First-principles data

HfZrGeO6 (P3m1) / DFT (PBEsol) / atomic volume 10.2 Å^3/atom
CuTlSe$_2$ (P-4m2) / DFT (PBEsol) / atomic volume 25.2 Å^3/atom; vs expt.: CuTlSe2 (I-42d): volume 24.81 Å³/atom (diffraction)
Ru$_2$RhCo$_4$Ni (P4/mmm) / rVV10 / near-Fermi-level density of states (DOS, window half-width ≈ 0.2 eV) 1.528 states/eV per atom / spin polarization P close to the Fermi level -12.16 % / highest spin magnetic moment among all atomic sites 1.067 μ_B
C5H10CdN4O4S2 (P212121), at 2 GPa / PBEsol+D3(BJ) / atomic volume 9.6 Å^3/atom
Ba$_2$PtCu (P2$_1$/m) / PET-OMAD-S (machine-learned potential) / VRH shear modulus G 15.67 GPa / VRH Young's modulus 40.61 GPa / ΔE (vs. R3m phase) 3.07 meV per atom / Poisson's ratio (Hill) 0.296 / longitudinal sound velocity v$_l$ (polycrystalline) 2.662 km s⁻¹ / isotropic aggregate V$_S$ 1.434 km s⁻¹
Cd$_5$BeS$_3$Te$_3$ (Cm), -1.2% biaxial strain in the (001) plane / DFT-LDA / computed bandgap energy 0.54 eV
C6H12Se2 (P-1) / HSE06+D3 / atomic volume 10.8 Å^3/atom
Hg$_3$BeS$_2$Se$_2$ (Cmm2) / hybrid DFT (HSE06) / computed minimum vertical band gap 1.170 eV
ZrNb$_2$C$_2$ (Immm) / PET-MAD-S 1.6 (machine-learned potential) / E$_f$ -0.77 eV per atom
WFe2Pt (I-4m2) / DFT (PBEsol) / net spin moment 0.74 μB/atom
LaCu$_2$Ga (P6$_3$/mmc) / DFT (r2SCAN) / atomic volume 19.5 Å^3/atom
C4H12I4N2 (P-1), at 9 GPa / rVV10 / computed minimum vertical band gap 1.366 eV